Computed values

| crystal | space group | functional | result | experimental value |
|---|---|---|---|---|
| AlBiBaS₄ | P2₁/m | r2SCAN+rVV10 | me* 0.86 m_e | - |
| InRhSc | P6̄2m | r²SCAN | shear modulus of elasticity 34.1 GPa; Young's modulus 93.4 GPa; lateral contraction ratio ν 0.37; calculated density 7.82 g/cm3; B 115 GPa; universal elastic anisotropy index 0.90 | - |
| CrWP | Pnma | r²SCAN | C11 342 GPa; C12 254 GPa; C13 128 GPa; C22 349 GPa; C23 181 GPa; C33 417 GPa | - |
| Nb₂SrFr₂O₇ | C2/m | r²SCAN | density of states effective mass for electrons 1.3 m_e; conduction band effective density of states Nc at 300 K 3.6e+19 cm⁻³; energy difference between the first and second conduction bands 0.08 eV; mh 3.2 m_e; mh* (DOS) 6.6 m_e; Nv at 300 K 4.2e+20 cm⁻³ | - |
| Ba7SrTi8O24 | I4mm | r²SCAN | density of states effective mass for electrons 1.3 m_e; conduction band effective density of states Nc at 300 K 3.7e+19 cm⁻³; energy difference between the first and second conduction bands 0.01 eV; mh 1.6 m_e; mh* (DOS) 3.1 m_e; Nv at 300 K 1.4e+20 cm⁻³ | - |
| PaHTeBr | R3m | r2SCAN+rVV10 | net spin moment 0.2 μ_B/atom | - |
| Cu₃P₂O₈ | P1̄ | r²SCAN | maximum sphere-projected spin moment 0.70 μ_B | ordered moment 0.68 μB (for Cu) |
| ordered Mg₀.₅Zn₀.₅S | I4̄2d | HSE | calculated Eg^dir 3.94 eV; calculated Eg^SOC 3.92 eV | - |